Simulation summary

With PBEsol, we obtain for Ti3CuAl2 (P2/m) a mean density of states in a window of roughly ±0.4 eV centred on E_F of 0.953 states/eV per atom.

With PBEsol, we obtain for LuYO3 (P3m1) a volume of 13 Å^3/atom.

With vdW-DF-cx, we obtain for Cd4SiS6 (Cc) (under +5.4% shear between [010] and [100]) a calculated smallest direct gap of 1.416 eV. As measured, unstrained Cd4SiS6 (monoclinic, Cc) has a band gap of 2.75 eV.

With r2SCAN, we obtain for ZnS (P63/mmc) a volume of 16 Å^3/atom. When ZnS (16-layer polytype, P63mc) is measured, the volume is 19.78 Å³/atom (diffraction).

With PBE, we obtain for TiVSi2 (Pmm2) ((010)-plane biaxial strain: -1.2%) a mean density of states in a window of roughly ±0.4 eV centred on E_F of 0.698 states/eV per atom, an E_strain of 2.070 meV/atom and a mean biaxial stress (tension positive) of -1.953 GPa.

With MACE-MPA-0 (machine-learned potential), we obtain for Sr2ZrHfO6 (P4mm) a heat of formation of -3.4 eV/atom.

With PBE, we obtain for ordered Ga0.6Al0.4Sb (R3m) (+3% uniaxial strain parallel to [1-100]) (remark: doubtful: the gap is so narrow that the bands may be crossed or inverted) a calculated smallest direct gap of 0.064 eV. Experimentally, Ga0.6Al0.4Sb (alloy, F-43m) has a band gap of 1.16 eV (300 K, cast ingot, p-type 8.6e17 to 2.8e18 cm-3, optical).

Calculations on La2AuGe3Si3 (Amm2) with revPBE yield a calculated electronic band gap of 0.0 eV.